Simulation summary

Experimentally, ZnS (10-layer polytype, P63mc) has a volume of 19.76 Å³/atom (diffraction). ZnS (space group Pnma) was studied in rev-vdW-DF2, where its volume equals 20.9 Å³/atom.
Within PBEsol, the (110) surface of ZrTiSi (space group I4/mmm) is found to have a work function of 3.46 eV.